Calculated properties

Calculations on monoclinic Cd1 O4 Zn3 (Cm, No. 8) with MACE-MPA-0 (machine-learned potential) yield a modulus of rigidity (Hill average) of 31.17 GPa, a polycrystalline Young's modulus (Hill) of 85.68 GPa, a ν (Hill average) of 0.374, a longitudinal wave speed c_L in a polycrystal of 5.195 km/s, a transverse wave speed c_T in a polycrystalline solid of 2.329 km/s and a Debye temperature from elastic constants of 328.9 K. Calculations on NiAs-type MnSe with DFT-PBE (remark: doubtful: the gap is so narrow that the bands may be crossed or inverted) yield a calculated lowest direct bandgap of 0.512 eV. In experiments on MnSe (F-43m), the band gap is 3.4 eV (film). Calculations on monoclinic Cr1 N4 Ti3 (C2/m, No. 12) with DFT (r2SCAN) (remark: doubtful: it includes the strain energy of another functional's geometry) yield a formation energy from the elements of -1.62 eV/atom. Calculations on ZrGeO4 (P21/m) (at 6 GPa) with MACE-MPA-0 (machine-learned potential) yield a cell volume per atom of 11.2 Å^3/atom. As measured, ZrGeO4 (I41/a) at ambient pressure has a volume of 10.41 Å³/atom (diffraction).